DFT results

## Cr3Ir (Pm-3n)
r2SCAN results
volume: 13 Å³ per atom
measured: volume = 12.71 Å³/atom (diffraction)

## CdMnBr4 (R-3m)
r2SCAN+U+rVV10 results
main component V_zz of the EFG tensor at Cd: -0.006 ×10²¹ V/m²
Cd quadrupolar asymmetry parameter η_Q: 0.00
main component V_zz of the EFG tensor at Mn: 0.66 ×10²¹ V/m²
Mn quadrupolar asymmetry parameter η_Q: 0.00
size of the Mn NMR quadrupolar coupling C_Q: 5.29 MHz
frequency of the uppermost Mn NQR line: 1.59 MHz

## Zn₃HfSc₂ (P-3m1, #164)
r2SCAN results
magnetic moment: 0.0 Bohr magnetons per atom

## PtPdCo₂ (Cmmm, #65)
r2SCAN results
interband imaginary permittivity ε″ at 0.5 eV: 60
interband imaginary permittivity ε″ at 0.75 eV: 43
interband imaginary permittivity ε″ at 1 eV: 35
interband imaginary permittivity ε″ at 1.25 eV: 34
interband imaginary permittivity ε″ at 1.5 eV: 33
interband imaginary permittivity ε″ at 2 eV: 26

## Cs6RuF12 (R-3)
r2SCAN results
magnetic moment: 0.2 Bohr magnetons per atom

## Rh₃LaGe₂ (P6/mmm, #191)
r2SCAN results
average atomic basin volume of lanthanum from Bader analysis: 21.0 Å3
average atomic basin volume of rhodium from Bader analysis: 18.5 Å3
average atomic basin volume of germanium from Bader analysis: 14.3 Å3

## Pd5CuZn4 (P4/mmm)
r2SCAN results
remark: elastically unstable
elastic constant C11: 157 GPa
elastic constant C12: 188 GPa
elastic constant C13: 139 GPa
elastic constant C33: 227 GPa
elastic constant C44: 84.1 GPa
elastic constant C66: 95.2 GPa

## Mn₃ZnO₆ (P2₁/c, #14)
HSE06 results
size of the largest magnetic moment inside any manganese atomic sphere: 3.34 μB

## Zn(IO₃)₂·2H₂O (P-1, #2)
r2SCAN+rVV10 results
bandgap pressure coefficient α_P: -53.5 meV/GPa
calculated derivative of the band gap with respect to ln V: 1.84 eV
calculated V(∂E_g^dir/∂V): 1.04 eV
bulk modulus (K): 34.3 GPa

## PtCdF₆ (R-3, #148)
HSE06 results
calculated minimum vertical gap between the valence and conduction bands: 4.46 eV
calculated energy gap including spin-orbit interaction: 4.29 eV
calculated minimum direct band gap with spin-orbit coupling: 4.32 eV

## CuZrSi (I4/mmm, #139)
r2SCAN results
real part of the dielectric function at 633 nm: 8.2
ε_2 at 633 nm: 18

## vacancy-ordered double perovskite Rb2ZrCl6 (Fm-3m)
r2SCAN+rVV10 shifted to the HSE06 gap results
direct-transition absorption onset at α = 10 × 10⁴ cm⁻¹: 5.14 eV
coefficient of direct absorption for 589 nm light: 0.00 per μm
theoretical maximum power conversion efficiency of a 0.5 μm thick solar cell from direct absorption: 0.0 %

## AuGaSi (C2/m)
r2SCAN results
unscreened Drude plasma energy: 5.20 eV
minimum unscreened ħω_p over polarizations: 4.21 eV
lowest plasmon frequency: 13.33 eV
LSPR quality factor −ε′/ε″ (λ = 633 nm): 0.10
opaque-surface solar absorptance α_sol: 38 %
visible light transmission (VLT) through a 10 nm film: 17 %

## Ga₂Rh₂Sr (P4/nmm, #129)
r2SCAN results
Sr 4d partial density of states at the Fermi level per eV per Sr atom: 0.23
Rh 4d partial density of states at the Fermi level per eV per Rh atom: 0.35
Ga 4s partial density of states at the Fermi level per eV per Ga atom: 0.055
Ga 4p partial density of states at the Fermi level per eV per Ga atom: 0.36

## InIrFeZr (F-43m, #216)
r2SCAN results
⟨q_Bader⟩(Zr): 1.56 e
⟨q_Bader⟩(Fe): -0.07 e
⟨q_Bader⟩(Ir): -1.76 e
⟨q_Bader⟩(In): 0.27 e

## Ga₃Pd₂Zr₂ (C2/m, #12)
r2SCAN results
size of the Pd NMR quadrupolar coupling C_Q: 76.5 MHz
frequency of the uppermost Pd NQR line: 22.8 MHz